IrCo7 (space group #123)
functional: MGGAC
magnetic moment: 1.79 μB/atom

ErOH (space group F-43m)
functional: HSEsol
remark: doubtful
electron effective mass: 4.51 m_e

O (space group #136), at 6 GPa
functional: PET-OMat-S+D3(BJ) (machine-learned potential)
remark: doubtful: it relaxed to a cell whose proportions differ from the given one's by over 8%
volume: 12.5 Å³/atom

MoCoCaSrO6 (space group #85)
functional: PBEsol
volume: 11.6 Å³/atom

ZnLi2GeS4 (space group #42)
functional: r2SCAN
remark: doubtful: it includes the strain energy of another functional's geometry
energy relative to the I-4 order: 20.22 meV/atom

VYbO4 (space group #141)
functional: PBEsol
remark: 4f levels left out
shear modulus (Hill average): 58.16 GPa
Young's modulus (Hill average): 154.9 GPa
elastic constant C11: 277.9 GPa
elastic constant C12: 60.91 GPa
elastic constant C13: 95.58 GPa

HgPbS2 (space group #123)
functional: PET-OMat-S (machine-learned potential)
volume: 25.6 Å³/atom

In3TiSn2O6 (space group C2/m), C2/m order with 56% unlike pairs
functional: MACE-MPA-0 (machine-learned potential)
formation energy: -1.45 eV/atom

PS3F (space group #7), +1.2% biaxial strain in the (100) plane
functional: LDA
hole mass (harmonic mean over directions): 1.449 m_e

Rh7Ir (space group #225)
functional: r2SCAN
volume: 13.8 Å³/atom

Cu3BaO4 (space group #65)
functional: LDA
remark: doubtful
magnetic moment: 0.00 μB/atom

HfZr5Se6 (space group P-62m)
functional: TM
density of states within about 0.4 eV of the Fermi level: 0.430 states/eV per atom

SrBaO4 (space group #12), at 8 GPa
functional: PBEsol+D3(BJ)
computed smallest direct gap: 2.298 eV

Al7Ni2Nb2Ta (space group #8), +2% biaxial strain in the (100) plane
functional: PBEsol
volume: 15.3 Å³/atom

C14H16Cl2N2O6 (space group #2), +1.2% biaxial strain in the (100) plane
functional: r2SCAN+D3(BJ)
lattice constant a: 4.891 Å
lattice constant b: 7.259 Å
lattice constant c: 11.93 Å
density: 1.649 g/cm³
mean distance to the nearest neighbour: 1.161 Å
shortest distance from C to its first shell of neighbours: 1.086 Å
experiment: C14H16Cl2N2O6 (P-1): a = 4.966, b = 7.477, c = 11.845 Å (single crystal, 180 K, single-crystal X-ray diffraction, on the paper's own axes)

TaNbVO6 (space group #102), spins ferromagnetic
functional: rSCAN
remark: doubtful: it includes the strain energy of another functional's geometry
formation energy: -2.88 eV/atom

NiCo6Ge2Si2 (space group #156)
functional: SCAN
magnetic moment: 0.61 μB/atom

BiNiPbF (space group #129)
functional: PBEsol
density of states within about 0.2 eV of the Fermi level: 0.628 states/eV per atom

SnZnMg2Se4 (space group #25)
functional: HSE06
density of states within about 0.2 eV of the Fermi level: 0.089 states/eV per atom

CuZnF5 (space group C2/m), on the lattice of CuHgF5
functional: PBEsol
computed band gap: 0.00 eV

Pb2TiCaO6 (space group #99), +0.75% biaxial strain in the (001) plane
functional: r2SCAN
hole mass (harmonic mean over directions): 0.780 m_e
energy relative to the unstrained cell: 0.556 meV/atom
mean in-plane stress, positive in tension: 0.713 GPa

Ta3B2 (space group #127), -3% biaxial strain in the (110) plane
functional: r2SCAN
strain normal to the (110) plane: 2.015 %

tetragonal YBa2Cu3O6 (space group P4/mmm)
functional: r2SCAN
computed band gap: 0.00 eV
experiment: optical gap 1.5 eV (single crystal, 300 K, approximate absorption edge, reflectance-derived optical conductivity)

ZrSnSi2O8 (space group I-4), +1.5% biaxial strain in the (001) plane
functional: r2SCAN
volume: 10.0 Å³/atom

RbInI4O12 (space group C2), +1% biaxial strain in the (001) plane
functional: PBEsol
remark: doubtful
hole mass (harmonic mean over directions): 2.391 m_e

Ni3MnSc2 (space group #65), +1.6% uniaxial strain along [001], other dimensions held
functional: PBEsol
magnetic moment: 0.66 μB/atom

ZnSnSeTe (space group #9)
functional: r2SCAN0
computed band gap: 1.35 eV

Ta2GaInO8 (space group #8)
functional: HSE06
computed smallest direct gap: 6.102 eV

TiMnPdCd (space group Pmmm)
functional: PBEsol
remark: doubtful
lattice constant a: 3.550 Å
lattice constant b: 4.025 Å
lattice constant c: 4.239 Å
density: 8.819 g/cm³
mean distance to the nearest neighbour: 2.683 Å
shortest distance from Ti to its first shell of neighbours: 2.683 Å

Pd2Co7 (space group #189)
functional: PBEsol
formation energy: 0.13 eV/atom

MnCuSrGe2 (space group #119)
functional: MACE-MPA-0 (machine-learned potential)
remark: without LO-TO splitting
highest zone-center phonon: 202 cm-1

ZnHgCd2Se4 (space group #6)
functional: PBEsol
formation energy: -0.47 eV/atom